Computed values

When thiourea phase I (thiocarbamide) (2 GPa) is calculated with HSE06+D3, the lattice parameter a is 8.195 angstrom, the lattice constant b is 5.294 angstrom, the lattice constant c is 6.989 angstrom, the mass per unit volume is 1.667 g/cc, the average distance from each atom to its closest neighbor is 1.137 angstrom and the shortest N–X distance (X in the first shell) is 1.011 angstrom. In the lab, CH4N2S (Pmc21) shows a = 8.519 Å (123 K, diffraction, on the paper's own axes). We ran r2SCAN on Au5Ni4 [C2/m] (no spin) and found that its computed band-gap energy is 0.00 eV. When Hf$_5$ZrZn$_2$O$_2$ (hafnium zirconium zinc oxide) [Amm2, no. 38] (4 GPa) is calculated with HSE06, the computed band-gap energy is 0.00 eV. We ran SCAN+rVV10 on BiNi$_2$GaO$_6$ (bismuth nickel gallium oxide) [R3, no. 146] (remark: doubtful) and found that its maximum local spin moment is 1.495 μB. We ran r2SCAN+SOC on Zn$_3$S$_2$Se [R3m, no. 160] and found that its ΔE$_f$ is -0.93 eV atom⁻¹. We ran HSE06 on PbRhO$_3$ (lead rhodium oxide) [P6$_3$/mmc, no. 194] and found that its mean density of states in a window of roughly ±0.2 eV centred on E$_F$ is 0.407 states/eV per atom. When calcium ferrite-type CaAl$_2$O$_4$ [Pnma, no. 62] (16 GPa) is calculated with PBEsol, the m$_e$* is 0.79 m0. When intermetallic Mg$_3$CdAg$_2$ [P4/mmm, no. 123] is calculated with SevenNet-0 (machine-learned potential) (remark: doubtful: it relaxed to a cell whose proportions differ from the given one's by over 8%), the ΔE$_f$ is -0.19 eV atom⁻¹. We ran PET-MAD-S 1.6 (machine-learned potential) on intermetallic La$_2$Pt$_4$InSn$_3$ [P$\bar{4}$m2, no. 115] and found that its ΔE$_f$ is -0.97 eV atom⁻¹. We ran r2SCAN on La$_2$Li$_3$AlGe$_4$ (lanthanum lithium aluminum germanide) [P$\bar{4}$m2, no. 115] (constrained to the La$_2$Li$_3$AlSn$_4$ lattice) and found that its average distance from each atom to its closest neighbor is 2.841 angstrom and its avg. 1NN shell distance (Ge site) is 2.723 angstrom. When CuSe [I4/m] is calculated with N12, the mean density of states in a window of roughly ±0.2 eV centred on E$_F$ is 0.344 states/eV per atom. We ran LDA on intermetallic CoZn$_3$ [I4/mmm, no. 139] (constrained to the CoNi$_3$ lattice) and found that its mean density of states in a window of roughly ±0.2 eV centred on E$_F$ is 0.411 states/eV per atom, its ⟨v$_F$⟩ is 5.335 10⁵ m/s and its maximum local spin moment is 0.000 μB. When Ce$_2$S$_2$Cl$_5$ [Cmmm, no. 65] is calculated with GAM (remark: doubtful: it includes the strain energy of another functional's geometry), the ΔE$_f$ is -1.37 eV atom⁻¹. When Sb$_2$Ga$_2$SSe$_5$ [P$\bar{3}$m1, no. 164] (uniaxial strain ∥ [11$\bar{2}$0]: +1%) is calculated with r2SCAN+D3(BJ), the computed band-gap energy is 0.00 eV. When ScP [P-6m2] (+1.5% uniaxial strain along [11-20]) is calculated with r2SCAN, the lattice constant c is 3.335 angstrom, the mass per unit volume is 3.185 g/cc, the average distance from each atom to its closest neighbor is 2.703 angstrom, the shortest P–X distance (X in the first shell) is 2.703 angstrom, the longest center-to-vertex distance in the P coordination polyhedron is 2.715 angstrom and the mean lateral strain ε$_{lat}$ is -0.339 %. Experiment gives unstrained ScP (Fm-3m) a density of 3.28 g/cm³ (X-ray). When intermetallic Rh$_2$Pt$_7$ [P$\bar{3}$1m, no. 162] is calculated with HSE06, the ΔE$_f$ is 0.00 eV atom⁻¹.